Calculated properties

When C6H10Cl4N4Pt (P-1) at ambient pressure is measured, the volume is 12.15 Å³/atom (293 K, diffraction). Within PET-OMat-S+D3(BJ) (machine-learned potential), triclinic C<sub>6</sub>H<sub>10</sub>Cl<sub>4</sub>N<sub>4</sub>Pt in P-1 (under an applied pressure of 1 GPa) is found to have a volume of 11.6 A^3/atom.
Within HSE06+D3, ScSeF in Pmmn is found to have a volume of 20.8 A^3/atom.
As measured, MoO2 (P21/c) has a volume of 10.83 Å³/atom (diffraction). Within DFT-PBEsol, monoclinic MoO<sub>2</sub> in C2/m is found to have a volume of 12.0 A^3/atom.
Within DFT (LDA), monoclinic Cd<sub>2</sub>Pb<sub>3</sub>S<sub>5</sub> in C2/m is found to have a volume of 22.8 A^3/atom.
rhombohedral CuLaF<sub>6</sub> in R-3m was studied in DFT (r2SCAN), where its volume equals 11.9 A^3/atom.
Within DFT (r2SCAN), Ca3Tl4Al2 in C2/m is found to have a volume of 26.4 A^3/atom.
Within SCAN, Mn4GaC2As in P-6m2 (at 4.5 GPa) is found to have a volume of 10.9 A^3/atom.
Within PET-OMat-S (machine-learned potential), tetragonal Ga<sub>4</sub>CuNi<sub>5</sub> in P4/mmm is found to have a volume of 12.1 A^3/atom.
Within vdW-DF-cx, rhombohedral Li<sub>2</sub>HCl in R-3m (+3% equibiaxial strain in (0001)) is found to have a volume of 13.9 A^3/atom.
Within PET-MAD-S 1.6 (machine-learned potential), tetragonal Hf<sub>5</sub>Te<sub>4</sub> in I4/m (+1% equibiaxial strain in (001)) is found to have a volume of 24.5 A^3/atom.
trigonal Ga<sub>4</sub>B<sub>2</sub>As<sub>5</sub>Sb in P3m1 was studied in DFT (LDA), where its volume equals 20.1 A^3/atom.
hexagonal CoPt<sub>2</sub>PdGe<sub>2</sub> in P-6m2 was studied in DFT-PBEsol, where its volume equals 14.0 A^3/atom.